Calculated properties

## Hg2CdTe2Se in Imm2
r²SCANh results
calculated min. direct gap: 0.39 eV
mass density: 7.12 g cm⁻³
decomposition energy (negative if stable): 35 meV/atom

## Ti3GaC2 in No. 194
r²SCAN results
G: 137 GPa
E-modulus: 325 GPa

## VO in No. 59, (010) slab
r²SCAN+U results
specific surface energy: 1.36 J m⁻²

## PrNi in No. 63
r²SCAN results
formation energy per atom: -0.24 eV per atom
experiment: formation enthalpy -56.2 kJ/mol (298 K, high temperature calorimetry)

## Ge(TeO3)2 in P21/c
HSE06 with spin-orbit coupling results
E_g,dir − E_g (HSE06+SOC): 0.08 eV
decrease in the HSE06 bandgap on including SOC: 0.08 eV

## Rb2Sn2O3 in No. 166
r²SCAN+rVV10 results
formation energy per atom: -1.62 eV per atom

## La2InTe in No. 166
r²SCAN results
K_0: 49 GPa

## ilmenite-type CuVO3 in R-3
r²SCAN+U results
Γ_4ph/Γ_total of heat-carrying phonons at 300 K (r2SCAN+U, BTE): 20.0 %
r2SCAN+U isotope effect P = κ_pure/κ_nat − 1 on the lattice thermal conductivity at 300 K: 0.15 %

## MgV4O10 in No. 2
HSE results
remark: without scattering by spins
phonon thermal conductivity along a at 300 K from the BTE with HSE06 force constants: 5.95 W/m-K
lattice contribution to the thermal conductivity along b at 300 K (Boltzmann transport, HSE06 hybrid functional): 7.45 W/m-K
HSE06 κ_ph(300 K) along the crystallographic c axis from the Peierls–Boltzmann equation: 7.51 W/m-K
average isotopically pure lattice thermal conductivity at 300 K (BTE, HSE06): 7.00 W/m-K
lattice thermal conductivity along the most conductive direction at 300 K from the Boltzmann transport equation with HSE06: 8.19 W/m-K

## In6Ti2O13 in No. 148
r²SCAN results
volume per atom: 13.8 Å³/atom

## CaAg3Ga2 in Cmmm, (201) surface
r²SCAN results
specific surface energy: 0.87 J m⁻²

## Ba2Zn3As2O2 in No. 139, (105) slab
r²SCAN results
specific surface energy: 0.58 J m⁻²

## ZnAl2O4 spinel
r²SCAN results
magnetic moment: 0.00 μ_B/atom

## Zn2TeO5 in No. 4
HSE results
calculated band gap: 2.74 eV

## wakefieldite (YVO4)
r²SCAN results
lattice thermal conductivity along the a axis at 300 K from the Boltzmann transport equation with r2SCAN: 8.04 W/m-K
lattice thermal conductivity along the b axis at 300 K (BTE, r2SCAN): 8.04 W/m-K
κ_L,c(300 K) from DFT (r2SCAN) + phonon BTE: 11.30 W/m-K
phonon mean free path at 50% cumulative lattice thermal conductivity at 300 K (BTE, r2SCAN): 24.1 nm
mean κ_lat at 300 K with no phonon–isotope scattering (r2SCAN phonon BTE): 9.14 W/m-K
four-phonon scattering fraction for heat-carrying modes at 300 K from the Boltzmann transport equation with r2SCAN: 8.8 %
experiment: thermal conductivity 8.9 W/(m K) (in the basal plane, 295 K, quasi-one-dimensional flash method), thermal conductivity 12.1 W/(m K) (along c, 295 K, quasi-one-dimensional flash method)

## SrSm2O4 in No. 227
HSE results
remark: 4f levels left out
calculated min. direct gap: 5.17 eV

## ScTaOs2 in Fm-3m, (110) surface
r²SCAN results
workfunction: 4.48 eV

## BaCaMgP2 in No. 36, temperature: 300
Boltzmann equation in r²SCAN results
κ_l,avg at T = 300 K (r²SCAN): 2.44 W/m-K
r2SCAN BTE phonon thermal conductivity κ_ph in the direction of poorest heat conduction at 300 K: 1.66 W/m-K
lattice thermal conductivity anisotropy ratio κ_max/κ_min at 300 K (BTE, r2SCAN): 1.92
r2SCAN BTE mode-averaged phonon linewidth normalized by frequency at 300 K: 1.78 %
relative coherence contribution to the lattice thermal conductivity at 300 K (BTE, r2SCAN): 5.64 %

## YCu6O8I in No. 225
r²SCAN results
remark: the magnetic order is undecided
site magnetic moment (max.): 0.45 μB
μ_0M_s: 0.24 T
abs(P(E_F)): 97 %
E(lowest non-FM order) − E(FM): 4 meV per magnetic atom

## CoAl2O4 in Fd-3m
Boltzmann equation in the hybrid HSE06 results
remark: without scattering by spins
highest-to-lowest directional ratio of lattice thermal conductivity κ_l at 300 K obtained by solving the BTE with HSE06: 1.00
LTC in the most thermally resistive direction at 300 K from the phonon Boltzmann equation at the HSE06 level: 30.96 W/m-K
HSE06 lattice thermal conductivity κ_lat at 300 K, averaged over x, y and z: 30.96 W/m-K

## RhSbS in No. 198
BSE on r²SCAN results
S K-edge linear dichroism: 0.00 Mb
redshift of the first sulfur K-edge peak from the conduction band onset by the Bethe-Salpeter equation: -0.4 eV

## MgGa2SiN4 in No. 121
MPB, on r²SCAN+rVV10 with the gap of HSE06 results
smallest distance between the centers of two waveguides for 1310 nm light: 1900 nm

## La4Cu2O in I4/mmm, (114) surface
r²SCAN+rVV10 results
workfunction: 2.54 eV

## TaNi2Rh in Amm2
r²SCAN+rVV10 results
volume per atom: 12.8 Å³/atom